DFT results

With vdW-DF3-opt2, we obtain for orthorhombic SiP a cell volume per atom of 20 Å3/atom. In experiments on it, the volume is 20.64 Å³/atom (293 K, diffraction).

Calculations on L12 ScAl3 in #221 with r2SCANh yield a cell volume per atom of 17 Å3/atom.

Calculations on barium silver tin sulfide (BaAg2SnS4) in #23 with PBE yield a cell volume per atom of 26 Å3/atom. Experimentally, it has a volume of 24.78 Å³/atom (diffraction).

Calculations on PbCrO4 in P21/c with r2SCAN, at 300 K with vibrations yield a cell volume per atom of 15 Å3/atom. When it is measured, the volume is 14.62 Å³/atom (diffraction).